DFT results

We ran SevenNet-l3i5 (machine-learned potential) on Co4AgCu3 (I4/mmm) (+0.8% uniaxial strain along [001]) and found that its average volume per atom is 12.3 Å3/atom.
When stannite Cu2CdSnS4 (I-42m) is calculated with r2SCAN, the average volume per atom is 21.2 Å3/atom.
When PtCoOSe (R3m) (+1.6% biaxial strain in the (0001) plane) is calculated with PET-OMat-S (machine-learned potential), the average volume per atom is 15.5 Å3/atom.
We ran PBE on Na2YAuBr6 (Fm-3m) and found that its average volume per atom is 35.3 Å3/atom.
When MgCuZn (Imma) (+0.8% biaxial strain in the (001) plane) is calculated with PBEsol, the average volume per atom is 14.9 Å3/atom.
When IrInP (F-43m) is calculated with LDA, the average volume per atom is 17.9 Å3/atom.
We ran EAM (force field) on CoAgCu3 (Imm2) (-1% [010] uniaxial strain) (remark: doubtful: it relaxed to a cell whose proportions differ from the given one's by over 8%) and found that its average volume per atom is 13.1 Å3/atom.
We ran PET-MAD-S 1.6 (machine-learned potential) on Ga3Al3N4P2 (Cm) (-1.2% (001) biaxial strain) and found that its average volume per atom is 13.3 Å3/atom.
We ran LDA on skutterudite CeFe4P12 and found that its average volume per atom is 13.3 Å3/atom.
We ran SevenNet-l3i5+D3(BJ) (machine-learned potential) on ScGaAl2N4 (P-42m) and found that its average volume per atom is 11.6 Å3/atom.
When Y2Sc2AlN5 (C2/m) is calculated with PBE, the average volume per atom is 12.4 Å3/atom.
When AgNiAsBr (R3m) (pressurized to 3 GPa) is calculated with PBE, the average volume per atom is 19.3 Å3/atom.
When NaLiNb2O6 (R3) (+1.5% biaxial strain in the (11-20) plane) is calculated with MACE-MPA-0 (machine-learned potential), the average volume per atom is 12.2 Å3/atom.
When In2AlGaO6 (R3) (pressurized to 12 GPa) is calculated with PBEsol, the average volume per atom is 10.0 Å3/atom.
When In3AlAs4 (Pmm2) is calculated with PET-OMAD-S+D3(BJ) (machine-learned potential), the average volume per atom is 26.0 Å3/atom.
When Li2NiAs2 (Cmcm) is calculated with PET-OMat-S (machine-learned potential), the average volume per atom is 16.7 Å3/atom.
When ordered Sn0.125Ge0.875 (Amm2) (+1% [100] uniaxial strain) is calculated with PBEsol, the average volume per atom is 24.5 Å3/atom.
We ran MACE-MPA-0+D3(BJ) (machine-learned potential) on ordered Al1.5Ga0.5O3 (R3) and found that its average volume per atom is 8.9 Å3/atom.
When orthorhombic BaTiO3 (-1.5% [001] uniaxial strain) is calculated with PBEsol, the average volume per atom is 12.7 Å3/atom. When unstrained BaTiO3 (Amm2) is measured, the volume is 12.85 Å³/atom (diffraction).
We ran vdW-DF-C09 on NbVNi6 (C2/m) (+1% [001] uniaxial strain) and found that its average volume per atom is 11.4 Å3/atom.
When MnFe3Pt2Pd2 (Pmmm) (-1.2% [100] uniaxial strain) is calculated with MACE-MPA-0 (machine-learned potential), the average volume per atom is 14.1 Å3/atom.
We ran MACE-MPA-0 (machine-learned potential) on CdMgZn2Te4 (Pmm2) (+4.5% uniaxial strain along [010]) and found that its average volume per atom is 33.2 Å3/atom.
When PdCuAuSn (F-43m) (pressurized to 5 GPa) is calculated with PBE, the average volume per atom is 16.3 Å3/atom.
When ScP2S4I (P4/mmm) is calculated with r2SCAN, the average volume per atom is 24.5 Å3/atom.